PBE predicts that Ba2ZrTiO6 [P4/mmm] (at 8 GPa) has a calculated min. direct gap of 2.462 eV.

HSE06@PBE gives Hf3GeO8 [#65] a calculated min. direct gap of 2.861 eV.

HSE06 predicts that a sheet of WMoS3Se has a calculated min. direct gap of 2.306 eV.

PBE gives Sr2BiNbO6 [Pmm2] a calculated min. direct gap of 2.151 eV.

optB88-vdW gives Cd3Zn3SSe5 [#156] a calculated min. direct gap of 0.578 eV.

PBE gives ordered Mg0.5Zn0.5O [#166] (under biaxial strain of +0.75% in the (0001) plane) a calculated min. direct gap of 2.705 eV. Measurements on Mg0.5Zn0.5O (alloy, P63mc) find a band gap of 4.5 eV (film).

PBE gives bismuth niobate (BiNbO4) [#65] (P = 8 GPa) a calculated min. direct gap of 1.199 eV. When BiNbO4 (P-1) at ambient pressure is measured, the band gap is 3.36 eV (powder, diffuse reflectance).

PBE+D3(BJ) predicts that ordered MoS1.5Te0.5 [#44] has a calculated min. direct gap of 0.672 eV.

r2SCAN gives CaGa2As2 [#166] (uniaxially strained by +2% along [11-20]) (remark: doubtful: the gap is so narrow that the bands may be crossed or inverted) a calculated min. direct gap of 0.050 eV.

B3LYP predicts that Sn3S4Se2 [#164] (under biaxial strain of -1.5% in the (0001) plane) has a calculated min. direct gap of 2.261 eV.

WC predicts that RuSi [P213] (on the lattice of CoSi) has a calculated min. direct gap of 0.278 eV.

PBE0@PBE gives ZnSnO2 [P4mm] a calculated min. direct gap of 3.154 eV.

TPSS predicts that SnGe2Te3 [#164] has a calculated min. direct gap of 0.352 eV.

revTPSS predicts that ordered Cd0.5Zn0.5Te [#115] ((001) plane strained biaxially by -3%, remaining dimensions unchanged) has a calculated min. direct gap of 1.255 eV.

AM05 gives scandium niobate (ScNbO4) [#65] a calculated min. direct gap of 2.049 eV. Experimentally, ScNbO4 (monoclinic wolframite-type, P2/c) has a band gap of 4.8 eV (powder, UV-vis diffuse reflectance).

PBE gives 2H-Si0.5Ge0.5 a calculated min. direct gap of 0.469 eV.